Simulation summary

LuAsS4 (I41/amd) by PBEsol -> V/N 23 A^3/atom
TaNbN2 (P-3m1) by MACE-MPA-0 (machine-learned potential) -> V/N 11 A^3/atom
RhNiPb4 (I422) by PBE -> V/N 23 A^3/atom
orthorhombic B$_{3}$N$_{2}$P (#36) by MACE-MPA-0 (machine-learned potential) -> V/N 8 A^3/atom
copper (Cu) by PW91 -> V/N 12 A^3/atom [lab value: volume 11.83 Å³/atom (diffraction)]
CdI2-type vanadium ditelluride by PBE+D3(BJ) -> V/N 23 A^3/atom [lab value: VTe2 (C2/m): volume 24.47 Å³/atom (diffraction)]
cubic lead fluoride (PbF$_{2}$) (#225) by PBEsol -> V/N 17 A^3/atom [lab value: volume 17.46 Å³/atom (diffraction)]
cubic AlB$_{3}$Sb$_{4}$ (#215) by PBE -> V/N 21 A^3/atom
monoclinic Ag$_{2}$CoCu$_{4}$Ni (#6) by PBEsol -> V/N 13 A^3/atom
orthorhombic C$_{3}$Ge$_{2}$Si$_{3}$ (#42) by SCAN -> V/N 13 A^3/atom
AgP2 (P21/c) by PET-OMat-S (machine-learned potential) -> V/N 19 A^3/atom [lab value: volume 18.76 Å³/atom (diffraction)]
BiSbSe2Te (R3m) by PET-OMat-S+D3(BJ) (machine-learned potential) -> V/N 29 A^3/atom
monoclinic AlIn$_{3}$N$_{8}$Sc$_{4}$ (#8) by PBEsol -> V/N 11 A^3/atom
hexagonal HfScSi (#194) by PET-OMAD-S (machine-learned potential) -> V/N 18 A^3/atom
cubic Cd$_{3}$O$_{4}$Zn (#215) by MACE-MPA-0 (machine-learned potential) -> V/N 16 A^3/atom
tetragonal CrN$_{2}$Ti (#123) by PBEsol -> V/N 9 A^3/atom